Calculated properties

As measured, Ta (Im-3m) has a shear modulus of 69.2 GPa (bcc, polycrystal, 298 K), a Young's modulus of 186 GPa (wire), a C11 of 260.23 GPa (cubic, single crystal, 298 K), a C12 of 158 GPa (bcc, single crystal), a C44 of 82 GPa (single crystal, 300 K) and a Poisson's ratio of 0.35 (body-centered cubic). At the PET-MAD-S 1.6 (machine-learned potential) level, body-centered cubic Ta shows a G_Hill of 35.75 GPa, a Young's modulus E in the Hill approximation of 98.62 GPa, a C11 of 166.5 GPa, a C12 of 121.1 GPa, a C44 of 48.48 GPa and a Poisson's ratio (Voigt–Reuss–Hill average) of 0.379. According to MACE-MPA-0 (machine-learned potential), ZnHgTe₂ (P2, no. 3) has an E_form of -0.21 eV/atom. According to DFT-PBEsol, Ti₃WSi₄ (Pmm2, no. 25) (under 4 GPa) has an electronic density of states near the Fermi level (within about 0.2 eV) of 0.478 states/eV per atom. According to DFT-PBEsol, an atomically thin sheet of Sn₃CdO₄ has a cell length a of 5.539 angstrom, a mean nearest-neighbour distance of 2.206 angstrom, a geometric thickness (center to center of the outermost atoms) of 2.251 angstrom, a minimum distance from Cd to its nearest neighbors of 2.188 angstrom and a largest Cd–ligand distance in the first coordination shell of 2.188 angstrom. As measured, unstrained InSb (zinc blende, F-43m) has a band gap of 0.24 eV. At the SCAN level, InSb (F-43m) (on the lattice of GaSb) shows a computed min. direct gap of 0.672 eV. According to DFT-PBE, AlGaAsSb (R3m, no. 160) (remark: doubtful: the gap is so narrow that the bands may be inverted) has a mh* (harmonic average over directions) of 0.079 m₀. In the lab, Al0.5In0.5N (alloy, wurtzite, P63mc) shows an optical gap of 2.56 eV (film, sputtered on sapphire, degenerate n-type 10^20-10^21 cm-3, Burstein-Moss shifted). According to DFT-PBE, AlInN₂ (P3m1, no. 156) (-1% isotropic strain within the (112̄0) plane) has a computed band gap of 0.93 eV. As measured, Mo (Im-3m) has a volume of 15.57 Å³/atom (diffraction). At the DFT (LDA) level, Mo (Fm-3m) shows a V/N of 15.2 Å^3/atom.